rhombohedral SiGe [R-3m], +2% biaxial strain in the (11-20) plane
functional: GFN1-xTB (tight binding)
V/N: 24 Å3/atom

hcp nickel [P6_3/mmc]
functional: LDA
calculated energy gap: 0.0 eV
measured: Ni (Fm-3m): band gap = 0 eV (a metal, no gap)

Cu2Ga2STe3 [C2]
functional: r2SCAN
V/N: 25 Å3/atom

tetragonal AuInAg2 [P4mm]
functional: r2SCAN
E_f: -0.1 eV per atom